[an optimally tuned hybrid with spin-orbit coupling] wolframite-type scandium niobate (space group P2/c): computed electronic band gap = 5.56 eV [experiment: optical gap 4.8 eV (from a fit with excitons, not a Tauc plot, at room temperature, by diffuse reflectance, on a powder)]
[r2SCAN with independent particles and HSE06's gap, at long wavelengths] rock-salt CaO (space group Fm-3m): zero-frequency birefringence at the independent-particle level = 0.000, zero-frequency IPA refractive index n(0) = 1.82 [experiment: refractive index 1.8396 (cubic, single crystal, at 589 nm, 298 K)]